| Compound | Space group | Case | Functional | Remark | Total magnetic moment per atom [μ_B/atom] | expt. |
|---|---|---|---|---|---|---|
| LaCrGe3 | P63/mmc | +3% uniaxial strain along [11-20] | GGA-PBE | - | 0.26 | unstrained LaCrGe3 (hexagonal, P63/mmc): saturation moment per atom 0.25 μB |
| FNV | Cmmm, No. 65 | fixed NbNF cell | GGA-PBEsol | - | 0.33 | - |
| Ruddlesden–Popper FFeO$_3$Sr$_2$ | - | - | HSE | - | 0.71 | - |
| Bi$_2$FeO$_6$Sc | R3, No. 146 | - | LAK | - | 0.50 | - |
| AlCo$_6$Mo | P$\bar{6}$m2, No. 187 | +1.6% isotropic strain within the (11$\bar{2}$0) plane | r²SCAN | doubtful | 0.77 | - |
| MoVSe4 | P-6m2 | - | r²SCAN | - | 0.16 | - |
| MnFe2Pd2Ni7 | P4mm | +1% biaxial strain in the (001) plane | GGA-PBEsol | - | 1.19 | - |
| CrNi$_3$Se$_4$Tl$_2$ | P$\bar{4}$m2, No. 115 | - | rev-vdW-DF2 | - | 0.23 | - |